Computed values

| crystal | space group | theory | remark | volume [Å³/atom] | observed |
|---|---|---|---|---|---|
| ordered La3MnIn0.5Ga0.5S7 | P3, #143 | DFT (PBEsol) | not the ground state | 22.4 | - |
| AlGaInMn3 | Pm, #6 | MACE-MPA-0 (machine-learned potential) | doubtful: it relaxed to a cell whose proportions differ from the given one's by over 8% | 14.8 | - |
| ordered In0.25Al0.75As | Pmm2, #25 | GFN1-xTB (tight binding) | - | 22.6 | - |
| scheelite-type zirconium germanate | - | r2SCAN meta-GGA | - | 10.5 | volume 10.41 Å³/atom (diffraction) |
| Hf2MgO5 | Cmcm, #63 | MACE-MPA-0 (machine-learned potential) | - | 13.6 | - |
| ZrGe2 (zirconium digermanide) | P21/m, #11 | HSE06 hybrid DFT | - | 18.0 | ZrGe2 (Cmcm): volume 17.78 Å³/atom (diffraction) |
| ordered Mg0.25Cd0.5Zn0.25S | R3m, #160 | HSE06 hybrid DFT | - | 23.4 | - |
| Ni2Te2Y7 | Imm2, #44 | HSE06 hybrid DFT | - | 26.6 | - |